DFT results

CaWSeO3 (space group P1) / hybrid DFT (HSE06) / computed bandgap energy 2.27 eV
CdI2-type SnSe2, +1.5% biaxial strain in the (0001) plane / LDA+SOC / computed bandgap energy 0.35 eV; vs experiment: unstrained SnSe2 (1T layered hexagonal (trigonal), P-3m1): band gap = 1.0 eV (optical absorption)